With DFT (PBEsol), we obtain for ordered In0.75Ga0.25P (P-43m, no. 215) a calculated smallest direct gap of 0.769 eV. Experimentally, In0.75Ga0.25P (P63mc) has a band gap of 1.6 eV (nanostructure, 10 K, photoluminescence assigned to band-to-band emission). Calculations on Al3As2Sb (P3m1, no. 156) (at the lattice parameters of Ga3As2Sb) with DFT (PBE) yield a calculated smallest direct gap of 0.780 eV. With B3LYP, we obtain for Sn2Si5Ge7 (Imm2, no. 44) (Imm2 ordering, 43% unlike pairs) a calculated smallest direct gap of 1.407 eV. With PBE+SOC, we obtain for GaAlBN3 (P3m1, no. 156) (under 4 GPa pressure) a calculated smallest direct gap of 3.378 eV. With HSE06@PBE, we obtain for ordered MoSe1.5Te0.5 (P3m1, no. 156) (-1.2% (0001) biaxial strain) a calculated smallest direct gap of 1.727 eV. Experiment gives MoSe1.5Te0.5 (alloy, P63/mmc) an optical gap of 1.42 eV (1 layer, photoluminescence peak). Calculations on rocksalt copper(I) chloride with HSE06 hybrid DFT yield a calculated smallest direct gap of 3.415 eV. In experiments on CuCl (F-43m), the band gap is 3.4 eV (0 K). With DFT (PBE), we obtain for 4H-zinc selenide a calculated smallest direct gap of 1.183 eV. In the lab, ZnSe (zincblende, F-43m) shows a band gap of 2.7 eV (298 K). Calculations on AgLiNb2O6 (R3, no. 146) with optB88-vdW yield a calculated smallest direct gap of 2.099 eV.